zincblende ZnS by r2SCAN meta-GGA → calculated Eg 2.7 eV [expt.: band gap = 3.54 eV (zincblende, 300 K, direct)]
ordered Sc0.0625Ga0.9375N in P3m1, No. 156 by r2SCANh → calculated Eg 3.2 eV
Ga27As26P in F-43m, No. 216 by HSE06 hybrid DFT → calculated Eg 1.4 eV
Ta2Zn3O8 in C2/c, No. 15 by r2SCAN meta-GGA → calculated Eg 4.2 eV [expt.: band gap = 4.5 eV (powder, UV-Vis diffuse reflectance)]
MgO by HSE06 hybrid DFT → calculated Eg 6.6 eV [expt.: band gap = 7.8 eV]
β-Ga2O3 in C2/m by HSE06 hybrid DFT → calculated Eg 4.2 eV [expt.: band gap = 4.6 eV (beta, monoclinic, powder, 300 K, diffuse reflectance)]
HfSi31 in I-43m, No. 217 by HSE06 hybrid DFT → calculated Eg 1.1 eV
ordered ZnTe0.0625S0.9375 in I-43m, No. 217 by r2SCAN meta-GGA → calculated Eg 2.5 eV